Calculated properties

| crystal | symmetry | case | theory | volume [Å³/atom] | expt. |
|---|---|---|---|---|---|
| tetragonal HfH$_{2}$ | - | -1.6% (001) biaxial strain | r²SCAN | 8.5 | unstrained HfH2 (I4/mmm): volume = 8.77 Å³/atom (diffraction) |
| ordered AlAs$_{0.5}$Sb$_{0.5}$ | P$\bar{4}$m2 | pressurized to 1 GPa | r²SCAN | 25.6 | - |